formula	symmetry	system	method	cell volume per atom [Å3/atom]	measured
La2ScAlO6	P4/mmm	at 4.5 GPa	MACE-MPA-0 (machine-learned potential)	12.0	-
ScAlO₃ (scandium orthoaluminate)	R3̄c	-	rigid-ion Morse (force field)	9.8	ScAlO3 (Pnma): volume = 9.30 Å³/atom (293 K, diffraction)
TlCl (thallium monochloride)	Cmcm	+0.5% equibiaxial strain in (100)	PET-OMat-S (machine-learned potential)	33.7	unstrained TlCl (Pm-3m): volume = 29.68 Å³/atom (diffraction)
Ag₃Cu₃Sn₂ intermetallic	R3m	-	PW91	17.5	-
Ag₂InGaO₄ (silver indium gallium oxide)	C2/m	-	MACE-MPA-0 (machine-learned potential)	14.0	-
Cd₃WS₆ (cadmium tungsten sulfide)	Fm3̄m	-	PBE	24.0	-
FeCo₃PtNi₃ intermetallic	P4̄m2	-	EAM (force field)	11.3	-
MgHfO₃ (magnesium hafnate)	R32	-	MACE-MPA-0+D3(BJ) (machine-learned potential)	11.5	-